ordered HfS0.5Se1.5 in P-3m1
functional: GLLB-SC
calculated VBM–CBM gap: 1.3 eV
measured: HfS0.5Se1.5 (alloy, P-3m1): band gap = 1.35 eV (300 K, optical absorption edge)